Calculated properties

compound & symmetry & system & theory & remark & result & measured \\
\hline
B$_{3}$FN$_{2}$O & No. 14 & - & r2SCAN+rVV10 & - & calculated smallest direct band-gap energy E$_{g}$,dir 5.59 eV & - \\
HN$_{5}$Zr$_{4}$ & No. 8 & - & DFT-PBEsol & - & net magnetization 0.0 μ_B/atom & - \\
MgS5Br4 & P1 & - & r2SCAN+rVV10 & - & cell volume per atom 29 Å³/atom & - \\
Al$_{2}$Cr$_{4}$O$_{9}$ (aluminum chromium oxide) & No. 165 & - & HSE06 (on a learned potential's structures, which DFT didn't relax again where its forces were small, with any size correction from that potential's own relaxations, and in HSE06's lattice) & here with no correction for the supercell's size & HSE06 hybrid-functional diffusion barrier of oxygen vacancies along the easiest route 1.50 eV & - \\
CaGe (calcium germanide) & No. 63 & (010) facet & DFT-r2SCAN & - & WF 2.0 eV & - \\
MoCoGa intermetallic & No. 216 & - & DFT-r2SCAN & - & cell volume per atom 14 Å³/atom & - \\
GdLiN$_{4}$Si$_{2}$ & No. 82 & - & r2SCAN+U, at the excited state's structure & - & depth of the Ce³⁺ 5d level below the conduction band minimum 0.76 eV & - \\
Na$_{6}$WN$_{4}$ (sodium tungsten nitride) & No. 137 & neutral vacant Na site (VNa), Na-rich & DFT-r2SCAN & - & formation energy E$_{f}$ 0.8 eV & - \\
Na$_{2}$P (sodium phosphide) & No. 187 & (0001) facet & DFT-r2SCAN & - & r²SCAN adsorption energy E$_{ads}$ of molecularly adsorbed H$_{2}$O -0.90 eV & - \\
Nb$_{5}$WOs$_{2}$ intermetallic & No. 115 & (112) facet & DFT-r2SCAN & - & E$_{surf}$ 3.1 J/m^2 & - \\
SrLaTaO4F2 & P-1 & - & DFT-r2SCAN & - & mass per unit volume 6.42 g/cm^3; formation energy ΔE$_{cp}$ relative to the most competing phases 40 meV per atom; crystal binding energy relative to isolated atoms 6.70 eV atom⁻¹ & - \\
Co$_{2}$NiPt$_{3}$ intermetallic & No. 12 & - & DFT-r2SCAN & - & mass per unit volume 15.69 g/cm^3; formation energy ΔE$_{cp}$ relative to the most competing phases 49 meV per atom; crystal binding energy relative to isolated atoms 5.28 eV atom⁻¹; total density of states (TDOS) at E$_{F}$ 0.65 per eV per atom & - \\
Ag$_{2}$Ba$_{4}$SeSi & No. 123 & - & DFT-r2SCAN & - & bulk modulus B 32 GPa & - \\
Ru$_{2}$TiSi (ruthenium titanium silicide) & No. 225 & - & DFT-HSE06 & - & calculated smallest direct band-gap energy E$_{g}$,dir 1.25 eV; calculated E$_{g}$^SOC 0.70 eV & band gap = 0.24 eV (polycrystal) \\
CsGaTe2 & C2/c & - & r2SCAN+rVV10 & - & mass per unit volume 4.88 g/cm^3; crystal binding energy relative to isolated atoms 3.10 eV atom⁻¹ & - \\
Se$_{2}$SiSr$_{4}$ & No. 122 & - & DFT-r2SCAN & - & mass per unit volume 4.11 g/cm^3; formation energy ΔE$_{cp}$ relative to the most competing phases 80 meV per atom; crystal binding energy relative to isolated atoms 3.89 eV atom⁻¹ & - \\
Li$_{5}$Au$_{4}$ intermetallic & No. 164 & (0001) facet, slab: large & DFT-r2SCAN & relaxed again to a volume 8% larger than its try's & DFT-r2SCAN adsorption energy of atomic hydrogen -0.06 eV; DFT-r2SCAN adsorption energy of atomic sulfur -1.67 eV; E$_{ads}$(H) − E$_{ads}$(S) (r2SCAN) 1.61 eV & - \\
Ga$_{2}$S$_{3}$ (gallium sulfide) & No. 122 & - & DFT-r2SCAN & - & calculated bandgap energy 2.1 eV & Ga2S3 (Cc): band gap = 2.8 eV \\
LaAl(CN2)3 & R3c & - & DFT-r2SCAN & - & G 23 GPa; elastic modulus 61 GPa & - \\
Mg$_{4}$Co$_{7}$Ge (magnesium cobalt germanide) & No. 38 & - & DFT-r2SCAN & - & net magnetization 0.9 μ_B/atom & - \\
Mg2HgSe3 & Cc & - & r2SCAN+rVV10 & - & bulk modulus B 51 GPa & - \\
Se$_{4}$Sr$_{5}$Te & No. 166 & - & r2SCAN+rVV10 & - & net magnetization 0.0 μ_B/atom & - \\
Ni5ZnGe3 & P63/mcm & (10-10) surface, no spin & DFT-r2SCAN & - & E$_{surf}$ 1.1 J/m^2 & - \\
NiSnF8 & P-1 & - & r2SCAN+rVV10 & - & cell volume per atom 12 Å³/atom & - \\